DFT results

Calculations on tetragonal YSc2N3 (space group I4/mmm) with GGA-PBEsol yield a volume per atom of 12.3 Å^3/atom. Calculations on tetragonal Rb2FCl (space group P4/mmm) with PBE+D3(BJ) yield a volume per atom of 31.1 Å^3/atom. Calculations on 4H-SiC (under biaxial strain of +2.4% in the (0001) plane) with GFN1-xTB (tight binding) yield a volume per atom of 11.7 Å^3/atom. In the lab, unstrained SiC (R3m) shows a volume of 10.36 Å³/atom (diffraction). Calculations on WS2 (space group P63/mmc) with LDA yield a volume per atom of 17.2 Å^3/atom. Experimentally, it has a volume of 17.68 Å³/atom (diffraction). With GGA-PBE, we obtain for tetragonal LaBiAl2O6 (space group I-42m) (under biaxial strain of +3.6% in the (001) plane) a volume per atom of 11.6 Å^3/atom. With GGA-PBEsol, we obtain for tetragonal Ga2AlP3 (space group I-4m2) a volume per atom of 20.2 Å^3/atom. With PET-MAD-S 1.6 (machine-learned potential), we obtain for orthorhombic La2NCl3 (space group Ibam) (under biaxial strain of -0.5% in the (001) plane) a volume per atom of 24.3 Å^3/atom. Calculations on cubic SnSi2 (space group Fm-3m) with GGA-PBEsol yield a volume per atom of 22.6 Å^3/atom. Calculations on trigonal MnNi4Co5 (space group P3m1) with MEAM (force field) yield a volume per atom of 11.1 Å^3/atom. With GGA-PBE, we obtain for Ta2NbSi6 (space group C222) a volume per atom of 14.7 Å^3/atom. With MACE-MPA-0 (machine-learned potential), we obtain for Rh (space group Fm-3m) a volume per atom of 14.1 Å^3/atom. Experimentally, it has a volume of 13.75 Å³/atom (diffraction). With LDA, we obtain for Cs2SnI6 double perovskite a volume per atom of 40.4 Å^3/atom. When it is measured, the volume is 43.67 Å³/atom (293 K, diffraction). Calculations on cubic InCuNiSn (space group F-43m) with PET-OMat-S (machine-learned potential) yield a volume per atom of 17.9 Å^3/atom. Calculations on tetragonal Ba2PbHf3O9 (space group P4/mmm) (under biaxial strain of -1.5% in the (110) plane) with GGA-PBE yield a volume per atom of 14.4 Å^3/atom. With GGA-PBEsol, we obtain for InGaN2 (space group P3m1) a volume per atom of 13.4 Å^3/atom. Calculations on rhombohedral SrCaO2 (space group R-3m) (+1.2% uniaxial deformation along [0001]) with GGA-PBE yield a volume per atom of 15.9 Å^3/atom.